Calculated properties

Y₄Rh₄PbSi₃ (I4mm, #107) by HSE06 → calculated band gap 0.00 eV
r-boron nitride (R3m, #160), +2% biaxial strain in the (0001) plane, other dimensions held by DD-RSH-CAM → calculated band gap 6.29 eV [measured: unstrained BN (3-layer polytype, R3m): optical gap = 5.95 eV (8 K, micro-photoluminescence)]
ordered HgI₂Br₀.₅Cl₀.₅ (P1, #1) by r²SCAN → calculated band gap 2.21 eV
CoPtSe₄ (P2/m, #10), +1.5% uniaxial strain along [010] by SG4 → calculated band gap 0.00 eV
Nb2MoW (Imm2) by PBEsol → calculated band gap 0.00 eV
Ti₂Ta₂Mn (Fmmm, #69) by HSE06 → calculated band gap 0.00 eV
NaScMnCl₆ (P312, #149) by HSE06 → calculated band gap 4.59 eV
TaNbN (P-3m1) by PBEsol → calculated band gap 0.00 eV
Ga2AlAs3 (C2221) by PBEsol → calculated band gap 0.90 eV
SrBi₂O₄ (C2/m, #12) by HSE06 → calculated band gap 2.73 eV
Hf₃ZrCN₃ (Pm-3m, #221), -0.8% biaxial strain in the (110) plane by r2SCAN+SOC → calculated band gap 0.00 eV
TaPtGa (F-43m, #216), -1% uniaxial strain along [110] by LDA → calculated band gap 0.78 eV
ScTaP (P4/nmm, #129) by HSE06 → calculated band gap 0.00 eV
Cs₂KAuF₆ (Fm-3m, #225) by HSEsol (remark: doubtful: a missing or small moment may come from starting with too little spin, or none) → calculated band gap 0.00 eV
L12 Pt3Sn (Pm-3m) by HISS → calculated band gap 0.00 eV
ordered CoPSe₀.₂₅S₀.₇₅ (R3, #146), +1.2% biaxial strain in the (10-10) plane by DSH → calculated band gap 2.13 eV
Se₂Te (C2, #5) by DD-RSH-CAM → calculated band gap 1.57 eV
Hf₄Sn₂Bi₅Sb (Fmm2, #42) by r²SCAN → calculated band gap 0.00 eV
dilanthanum trisulfide (P-3m1, #164) by HSE06 → calculated band gap 3.18 eV [measured: La2S3 (phase not stated): band gap = 2.91 eV]
Mo₅RuPtAl (Pmm2, #25) by HSE06 → calculated band gap 0.00 eV
sinoite (disilicon dinitride oxide), +0.8% biaxial strain in the (100) plane by r²SCAN → calculated band gap 5.51 eV
ordered CdS₀.₈Se₀.₂ (Cm, #8) by HSE06 → calculated band gap 1.88 eV
Ba₂Pd₃Ga (Pmm2, #25) by LDA → calculated band gap 0.00 eV
ordered Si₀.₅Ge₀.₅ (P3m1, #156), +3% biaxial strain in the (0001) plane by HSE06 → calculated band gap 0.64 eV [measured: Si0.5Ge0.5 (alloy, amorphous): optical gap = 1.43 eV (film, hydrogenated a-Si,Ge:H, about 50 at.% Ge, magnetron sputtered, Tauc plot)]